Computed values

## RhVO4 [P-1, no. 2]
hybrid DFT (HSE06) results
theoretical VBM–CBM gap: 0.99 eV

## ZnGaSi2P4 [C2, no. 5]
r²SCAN+rVV10 results
theoretical VBM–CBM gap: 0.00 eV

## B5AsN4 [P-3m1, no. 164]
r²SCAN+rVV10 results
theoretical VBM–CBM gap: 0.00 eV

## RuTe2 [Pa-3], no spin
r²SCAN+rVV10 results
theoretical VBM–CBM gap: 0.25 eV
measured: RuTe2 (Pa-3): band gap 0.39 eV (single crystal, optical absorption)